DFT results

BaHfAs2O8 (C2/m) by HSE06 → cell volume per atom 16 Å^3/atom
NiAg6Zn (P4/mmm) by r2SCAN → cell volume per atom 16 Å^3/atom
ordered Zn0.6Cd0.4S0.8Se0.2 (P1) by SevenNet-0+D3(BJ) (machine-learned potential) → cell volume per atom 22 Å^3/atom
Ag3BiO4 (P-43n) by PBEsol → cell volume per atom 14 Å^3/atom
Zr3TiTa6Si8 (P1) by MACE-MPA-0 (machine-learned potential) → cell volume per atom 17 Å^3/atom
HfGeO4 (I41/a) by HSE06 → cell volume per atom 10 Å^3/atom [experiment: volume = 10.34 Å³/atom (diffraction)]
Ca2OS (Pmmn) by PBEsol → cell volume per atom 19 Å^3/atom
Hf3Co2Zn3 (P-62m) by MACE-MPA-0 (machine-learned potential) → cell volume per atom 16 Å^3/atom
NbRhAl2 (Cmmm) by r2SCAN → cell volume per atom 15 Å^3/atom
WMoSe2Te2 (C2/m) by rev-vdW-DF2 → cell volume per atom 23 Å^3/atom
Pb3Se2Br2 (P-1) by PET-MAD-S 1.6 (machine-learned potential) → cell volume per atom 36 Å^3/atom
ordered Sr2PtCd3Al3.5Ga0.5 (I-42m) by r2SCAN → cell volume per atom 23 Å^3/atom